First-principles data

formula	space group	system	lab value	functional	volume [Å³/atom]
trigonal BaSi2	P-3m1	at 0.5 GPa	BaSi2 (P-3m1) at ambient pressure: volume 25.20 Å³/atom (diffraction)	PET-OMAD-S (machine-learned potential)	24.3